First-principles data

cubic antiperovskite INa3O
functional: LDA
volume: 19.3 Å³ per atom

Cd3GeIn2O8 (space group Cm, monoclinic), +0.75% isotropic strain within the (001) plane
functional: PBE
volume: 14.1 Å³ per atom

A15 GaNb3 (space group Pm-3n, cubic)
functional: PET-MAD-S 1.6 (machine-learned potential)
volume: 17.4 Å³ per atom
lab value: volume 17.21 Å³/atom (diffraction)

GaN2Y (space group P4/mmm, tetragonal)
functional: PBEsol
volume: 12.4 Å³ per atom